DFT results

compound, symmetry, theory, result, experiment
YGaAlN3, Cm, PBEsol, mass density 4.953 g cm⁻³; mean nearest-neighbor separation 1.969 Å; a-axis length 5.811 Å; lattice constant b 10.17 Å; c 10.33 Å; conventional unit-cell parameter β 90.00 degrees, -
zinc blende magnesium selenide, -, vdW-DF-cx, B_0 45 GPa, "MgSe (Fm-3m): bulk modulus = 62.8 GPa (powder, energy-dispersive X-ray diffraction under pressure)"